We ran PBE on Al2Sn (No. 58) and found that its volumetric mass density is 3.996 g cm⁻³, its average nearest-neighbor distance ⟨dNN⟩ is 2.709 Å, its a-axis lattice constant is 6.333 Å, its lattice parameter b is 7.580 Å, its c lattice constant is 2.989 Å and its Al-site bond length averaged over the 6 nearest neighbours is 2.910 Å.
We ran PBE on HfN4Zr3 (No. 164) (P-3m1 site ordering, fraction of unlike pairs = 25%) and found that its volumetric mass density is 8.773 g cm⁻³, its average nearest-neighbor distance ⟨dNN⟩ is 2.287 Å, its a-axis lattice constant is 3.182 Å and its c lattice constant is 21.93 Å.
When Al2BN3 (No. 71) is calculated with PBE, the volumetric mass density is 3.928 g cm⁻³, the average nearest-neighbor distance ⟨dNN⟩ is 1.874 Å, the a-axis lattice constant is 2.722 Å, the lattice parameter b is 4.037 Å, the c lattice constant is 8.217 Å and the B-site bond length averaged over the 6 nearest neighbours is 1.899 Å.
We ran rVV10 on orthorhombic PdSe2 (Pbca) and found that its volumetric mass density is 6.904 g cm⁻³, its average nearest-neighbor distance ⟨dNN⟩ is 2.523 Å, its a-axis lattice constant is 6.284 Å, its lattice parameter b is 6.352 Å, its c lattice constant is 6.372 Å and its Se-site bond length averaged over the 3 nearest neighbours is 2.587 Å. In experiments on PdSe2 (Pbca), the density is 6.77 g/cm³ (distorted pyrite-type orthorhombic) and a = 5.741, b = 5.866, c = 7.691 Å (powder, on the paper's own axes).